DFT results

CoPt (space group I41/amd, #141) / r²SCAN / formation enthalpy: -0.10 eV atom⁻¹; vs experimental value: CoPt (P4/mmm): formation enthalpy = -25 kJ/mol (thermochemical compilation)
Tm3Cu4Ge4 (space group Immm, #71) / r²SCAN / wavelength of the reflectance dip: 520 nm / dip reflectance: 43 %
Hf5BN4 (space group I4/m, #87) / r²SCAN / Im ε_inter at ħω = 3 eV: 5.4 / Im ε_inter at ħω = 5 eV: 7.3
MgZr3 (space group Pmmn, #59) / r²SCAN / minimum Zr–Zr interatomic distance: 3.11 angstrom / NN Mg–Zr separation: 3.14 angstrom